{"formula": "ordered Mg0.5Zn0.5S", "sg": "P-4m2, #115", "case": "+1.5% biaxial (001) strain at constant perpendicular cell length", "xc": "PBEsol", "energy relative to the unstrained cell [meV/atom]": 3.751, "mean in-plane stress, positive in tension [GPa]": 2.019}
{"formula": "Na3SeH", "sg": "Pm-3m", "xc": "r2SCAN", "volume [Å³/atom]": 18}
{"formula": "KScTe2", "sg": "R-3m", "xc": "MS1", "mean electron effective mass [m_e]": 0.67}
{"formula": "rocksalt CdS", "sg": "Fm-3m, #225", "case": "P = 7.5 GPa", "observed": "CdS (F-43m) at ambient pressure: volume 24.81 Å³/atom (diffraction)", "xc": "r2SCAN+SOC", "volume [Å³/atom]": 19}
{"formula": "SnBeS2", "sg": "R-3m", "case": "at 1.5 GPa", "xc": "PBEsol", "volume [Å³/atom]": 17}
{"formula": "ZnCN2", "sg": "P63/mmc, #194", "xc": "LAK", "remark": "doubtful", "mean electron effective mass [m_e]": 0.50}
{"formula": "Ba2NiAg3Si2", "sg": "P3m1, #156", "xc": "PBEsol", "elastic constant C33 [GPa]": 88.08, "elastic constant C44 [GPa]": 14.11, "Poisson's ratio (Hill average)": 0.323, "longitudinal speed of sound in a polycrystal [km/s]": 3.755, "transverse speed of sound in a polycrystal [km/s]": 1.920, "elastic Debye temperature [K]": 225.1}
{"formula": "Nb2WCo4Cu", "sg": "Pmmm, #47", "xc": "r2SCAN", "volume [Å³/atom]": 13}
{"formula": "Mn2AlB2 MAB phase", "case": "uniaxial [001] strain of -1%", "observed": "unstrained Mn2AlB2 (Cmmm): band gap 0 eV (metallic, no gap)", "xc": "HSE06", "calculated band gap [eV]": 0.0}
{"formula": "CdZn4S2Se3", "sg": "Imm2, #44", "xc": "PBEsol+D3(BJ)", "mean electron effective mass [m_e]": 0.12}
{"formula": "Li3AuCl4", "sg": "R3m", "xc": "r2SCAN", "remark": "doubtful", "hole mass (harmonic mean over directions) [m_e]": 4.604}
{"formula": "Sc4RuPd2Zn", "sg": "R-3m, #166", "xc": "r2SCAN+rVV10", "volume [Å³/atom]": 17}
{"formula": "Hf3VCo2Ge3", "sg": "Amm2", "xc": "r2SCAN", "density of states within about 0.2 eV of the Fermi level [states/eV per atom]": 0.734, "shear modulus (Hill average) [GPa]": 83.13, "Young's modulus (Hill average) [GPa]": 215.3, "Poisson's ratio (Hill average)": 0.295, "longitudinal speed of sound in a polycrystal [km/s]": 5.090, "transverse speed of sound in a polycrystal [km/s]": 2.745}
{"formula": "GeHfO3", "sg": "Pm-3m, #221", "case": "P = 12 GPa", "xc": "HSE06", "remark": "doubtful", "hole mass (harmonic mean over directions) [m_e]": 1.462}
{"formula": "scheelite-type LuVO4", "sg": "I41/a, #88", "case": "uniaxial [110] strain of +3%", "observed": "unstrained LuVO4 (I41/amd): band gap 3.8 eV (single crystal)", "xc": "LDA", "calculated smallest direct gap [eV]": 2.368}
{"formula": "NaNbWO6", "sg": "P-421m, #113", "case": "+1% isotropic strain within the (001) plane", "xc": "GW (G0W0 from HSE06)", "calculated band gap [eV]": 4.3}
{"formula": "PbSb2O6", "sg": "P-31m", "case": "at 7.5 GPa", "xc": "PBEsol", "remark": "without LO-TO splitting", "highest zone-center phonon frequency [cm-1]": 670}
{"formula": "KOsOBr4", "sg": "C2/m, #12", "case": "uniaxial [001] strain of -1.6%", "xc": "r2SCAN+D3(BJ)", "lattice constant a [Å]": 13.07, "lattice constant b [Å]": 3.707, "lattice constant c [Å]": 7.568, "density [g/cm³]": 5.364, "mean distance to the nearest neighbour [Å]": 2.428, "shortest distance from Br to its first shell of neighbours [Å]": 2.497}
{"formula": "HfCrAu6", "sg": "P4/mmm, #123", "xc": "MACE-MPA-0 (machine-learned potential)", "remark": "not the ground state", "volume [Å³/atom]": 18}
{"formula": "Rh6AgCu", "sg": "C2/m, #12", "xc": "SevenNet-0 (machine-learned potential)", "lowest optical phonon at the zone centre (negative if imaginary) [cm⁻¹]": 73.05}
{"formula": "SnCdTeSe", "sg": "P4/mmm, #123", "xc": "PET-OMat-S (machine-learned potential)", "formation energy [eV/atom]": -0.3}
{"formula": "Mn2Fe2PtNi3", "sg": "I4mm", "xc": "PBEsol", "remark": "without LO-TO splitting", "highest zone-center phonon frequency [cm-1]": 286}
{"formula": "Ba2LaRhO6", "sg": "C2/m", "xc": "vdW-DF-cx", "remark": "doubtful: it includes the strain energy of another functional's geometry", "formation energy [eV/atom]": -2.5}
{"formula": "Zr5S4", "sg": "I4/m, #87", "case": "+1.5% isotropic strain within the (001) plane", "xc": "PBEsol", "density of states within about 0.2 eV of the Fermi level [states/eV per atom]": 0.735, "energy relative to the unstrained cell [meV/atom]": 4.301, "mean in-plane stress, positive in tension [GPa]": 2.197}